DFT results

## IrAl$_5$ intermetallic (Pmmm)
optPBE-vdW results
V/N: 15.4 Å³ per atom

## barium thallium niobium oxide Ba$_2$TlNbO$_6$ (Fm$\bar{3}$m)
SevenNet-l3i5 (machine-learned potential) results
V/N: 15.7 Å³ per atom

## nickel germanide Ni$_7$Ge (Fm$\bar{3}$m)
HSE12 results
remark: doubtful
V/N: 11.3 Å³ per atom

## TaAu$_3$SeTe$_3$ (R3m)
vdW-DF3-opt1 results
V/N: 29.3 Å³ per atom

## ZnSiPSb (Cc), +0.75% biaxial strain in the (001) plane
CHGNet 0.3.0 (machine-learned potential) results
V/N: 23.7 Å³ per atom

## PbAgSeF (P4/nmm), (001) plane strained biaxially by -1.5%
CHGNet 0.3.0 (machine-learned potential) results
V/N: 20.7 Å³ per atom

## ordered In$_{0.75}$Al$_{0.25}$Sb (R3m)
optB88-vdW results
V/N: 35.3 Å³ per atom

## silver copper scandium selenide AgCuSc$_2$Se$_4$ (I$\bar{4}$), P = 4 GPa
PET-OMAD-S+D3(BJ) (machine-learned potential) results
V/N: 22.8 Å³ per atom

## tantalum oxide TaO (P4/nmm), uniaxially strained by +1.2% along [001]
PET-MAD-S 1.6 (machine-learned potential) results
V/N: 11.4 Å³ per atom
observed: unstrained TaO (Fm-3m): volume 10.50 Å³/atom (diffraction)

## YScIn2N4 (P4mm)
TM results
V/N: 12.9 Å³ per atom

## RhSi2 (Fm-3m)
DFT-PBEsol results
V/N: 14.9 Å³ per atom

## MgMoN2 (P63/mmc), at 3 GPa
DFT (r2SCAN) results
V/N: 9.5 Å³ per atom
observed: MgMoN2 (P63/mmc) at ambient pressure: volume 9.68 Å³/atom (298 K, diffraction)

## LaAgAs (P63/mmc)
HISS results
V/N: 23.8 Å³ per atom

## lithium strontium antimonide LiSrSb (P6$_3$/mmc)
DFT (r2SCAN) results
V/N: 28.2 Å³ per atom
observed: LiSrSb (Pnma): volume 27.29 Å³/atom (diffraction)

## hafnium vanadium silicide HfV$_2$Si$_6$ (C222)
DFT (r2SCAN) results
V/N: 13.7 Å³ per atom

## α-Ti (P6$_3$/mmc), (10$\bar{1}$0) plane strained biaxially by -1.2%
vdW-DF results
V/N: 17.6 Å³ per atom
observed: unstrained Ti (P63/mmc): volume 17.66 Å³/atom (diffraction)

## rubidium thallium oxide RbTlO$_2$ (R$\bar{3}$m)
DFT-PBEsol results
V/N: 16.7 Å³ per atom

## PtSSe (P3m1), P = 4 GPa
rVV10 results
V/N: 18.9 Å³ per atom

## cadmium mercury zinc selenide Cd$_2$Hg$_2$ZnSe$_5$ (Cm)
DFT (LDA) results
V/N: 26.6 Å³ per atom

## PdAgZn2 (Fm-3m)
DFT-PBEsol results
V/N: 14.4 Å³ per atom

## Zr4AgAl3 (Pmmm)
DFT (r2SCAN) results
V/N: 19.4 Å³ per atom

## PdAu$_5$ intermetallic (Cmmm)
r²SCAN+rVV10 results
V/N: 16.8 Å³ per atom

## YAgO2 (P63/mmc)
CHGNet 0.3.0 (machine-learned potential) results
V/N: 17.0 Å³ per atom

## cerium iron germanide CeFeGe$_3$ (I4mm), P = 7.5 GPa
DFT-PBEsol results
V/N: 16.6 Å³ per atom